LuB2C2 (P4/mbm)
functional: PET-MAD-S 1.6 (machine-learned potential)
V/N: 9.8 Å^3/atom
observed: volume = 9.76 Å³/atom (diffraction)

Mo12Co3Ir (Fm-3)
functional: rMS-RPBEl
net spin moment: 0.37 μB/atom

triclinic C4H6N4O3Se2 (P-1), at 2 GPa
functional: rVV10
remark: doubtful
orientationally averaged effective hole mass (harmonic average): 3.771 mₑ

MnAl (P4/mmm), spins up-up-down
functional: HSEsol
calculated Eg: 0.00 eV

orthorhombic Zr2C (Pnma)
functional: DFT-r2SCAN
density: 6.204 g/cm³
average nearest-neighbour interatomic distance: 2.295 Å
cell parameter a: 11.04 Å
b-axis length: 3.398 Å
unit cell dimension c: 5.551 Å
average nearest-neighbor distance at the 3-coordinate Zr site: 2.309 Å

tetragonal TaPt6Sn (P4/mmm), on the lattice of TaPt6Ga
functional: PET-MAD-S 1.6 (machine-learned potential)
GH: 89.33 GPa
Hill-averaged Young's modulus: 238.0 GPa
single-crystal elastic constant C11: 339.9 GPa
single-crystal elastic constant C12: 178.8 GPa
single-crystal elastic constant C13: 186.9 GPa
single-crystal elastic constant C33: 343.5 GPa

Y3Ru2Zn4 (C2/m)
functional: DFT-PBEsol
average DOS within approximately ±0.2 eV of the Fermi level: 0.550 states/eV per atom

monoclinic NbRu3O8 (C2/m), at 10 GPa
functional: BEEF-vdW
average DOS within approximately ±0.4 eV of the Fermi level: 0.715 states/eV per atom

La3Cu4Sn4 (I-43m)
functional: WC
remark: doubtful: it includes the strain energy of another functional's geometry
E_form: -0.37 eV/atom

monoclinic TiPd2Ag4 (C2/m)
functional: DFT-r2SCAN
V/N: 16.3 Å^3/atom

monoclinic MgGeN2 (Cm)
functional: DFT-PBEsol
lowest zone-centre optic mode frequency (negative when imaginary): 139.4 cm-1
average electronic part of the relative permittivity: 5.317
mean long-wavelength refractive index: 2.306

tetragonal CoCu (P4/nmm), at 10 GPa
functional: MEAM (force field)
V/N: 10.9 Å^3/atom